Calculated properties

Within r2SCAN, PbMg4SeTe4 in I4/mmm is found to have a calculated density of 5.494 g/cm^3, an average nearest-neighbor distance ⟨dNN⟩ of 2.930 Å, a cell parameter a of 4.246 Å, a lattice constant c of 29.96 Å and an average nearest-neighbor distance at the 6-coordinate Mg site of 2.993 Å.
Within HSE06, BaRhAsO6 in P312 (remark: without LO-TO splitting) is found to have a top zone-centre optical mode of 723 cm^-1.
Within SevenNet-0 (machine-learned potential), rhombohedral CaBiO3 in R3, No. 146 is found to have a formation energy per atom of -1.90 eV atom⁻¹.
Within PBEsol, rhombohedral Ni2Cu3 in R-3m, No. 166 is found to have a V/N of 10.9 Å^3/atom.
Within r2SCAN, Ta2Al3Co3 in C222 (remark: doubtful) is found to have an average distance between Co and its 12 nearest neighbours of 2.712 Å.
rhombohedral Ga3B2P3Sb2 in R3m, No. 160 (+1% biaxial strain in the (0001) plane) was studied in r2SCAN (remark: without LO-TO splitting), where its top zone-centre optical mode equals 675 cm^-1.
Within rSCAN, cubic ordered Zr3In0.5Al0.5 in Pm-3, No. 200 is found to have a V/N of 21.8 Å^3/atom.
In the lab, unstrained CuInS2 (I-42d) shows a highest zone-centre phonon of 328 cm⁻¹ (infrared spectroscopy). Within PBEsol, CuAu-ordered copper indium sulfide (+2% biaxial strain in the (100) plane) (remark: without LO-TO splitting) is found to have a top zone-centre optical mode of 295 cm^-1.